DFT results

In experiments on SiO2 (P41212) at ambient pressure, the volume is 14.11 Å³/atom (10 K, diffraction). We ran non-SCC DFTB (tight binding) on α-cristobalite silica (pressure: 10 GPa) (remark: doubtful: it relaxed to a cell whose proportions differ from the given one's by over 8%) and found that its volume is 9.7 Å³/atom. When TiCu (P4/nmm) is measured, the formation enthalpy is -22.2 kJ/mol, or -0.115 eV/atom (powder, calorimetry). We ran revTPSS on TiCu (space group R-3m) (remark: doubtful: it includes the strain energy of another functional's geometry) and found that its energy of formation is 0.14 eV/atom. We ran LDA on TiPtS2Se2 (space group P2/m) (remark: doubtful: it includes the strain energy of another functional's geometry) and found that its energy of formation is -0.79 eV/atom. We ran GGA-PBEsol on ordered GeS0.5Se0.25Te0.25 (space group Cm) (+3% [001] uniaxial strain) (remark: doubtful: the gap is so narrow that the bands may be inverted) and found that its hole mass (harmonic mean over directions) is 0.226 m_e. We ran GGA-PBE on LiBa2V2Ge (space group Fddd) and found that its net moment is 0.00 μB/atom. When Ru3Ni (space group Immm) (at 1.5 GPa) is calculated with GGA-PBEsol, the volume is 12.7 Å³/atom. When CsK2CoF5 (space group P4/mbm) is calculated with r²SCAN, the largest spin moment on one atom is 2.700 μB. When HfSi7C8 (space group P3m1) is calculated with HSE06@PBE, the theoretical band gap is 1.92 eV. When V3ReS4Se4 (space group P-6m2) is calculated with r2SCAN+rVV10, the density of states within about 0.4 eV of the Fermi level is 0.344 states/eV per atom, the spin polarisation near the Fermi level is -1.28 % and the largest spin moment on one atom is 1.043 μB. When PbLaScO4 (space group I4mm) (+3% [001] uniaxial strain) is calculated with GGA-PBEsol, the mean transverse strain is -1.199 %. Experimentally, unstrained SrMnO3 (P63/mmc) has a volume of 11.64 Å³/atom (diffraction). When 4H-SrMnO3 (space group P63/mmc) (+1.6% uniaxial strain along [1-100]) is calculated with GGA-PBEsol (remark: not the ground state), the volume is 11.6 Å³/atom. We ran GGA-PBE on Fe3GaBi (space group R-3m) (under biaxial strain of -1.6% in the (0001) plane) and found that its net moment is 1.24 μB/atom. We ran GGA-PBEsol on Bi2Al4O9 (space group Pbam) (-0.75% biaxial strain in the (001) plane) and found that its mean electron mass is 0.56 m_e. When Sr2HfPbO6 (space group Fm-3m) (pressure: 4.5 GPa) is calculated with r²SCAN, the volume is 14.1 Å³/atom. We ran AM05 on CuIn4 (space group I4/mmm) (+2% [001] uniaxial strain) and found that its density of states within about 0.2 eV of the Fermi level is 0.409 states/eV per atom. When GeSe (orthorhombic, Pnma) is measured, the band gap is 1.16 eV. When rhombohedral germanium selenide is calculated with GW (G0W0 from PBE), the theoretical band gap is 0.55 eV.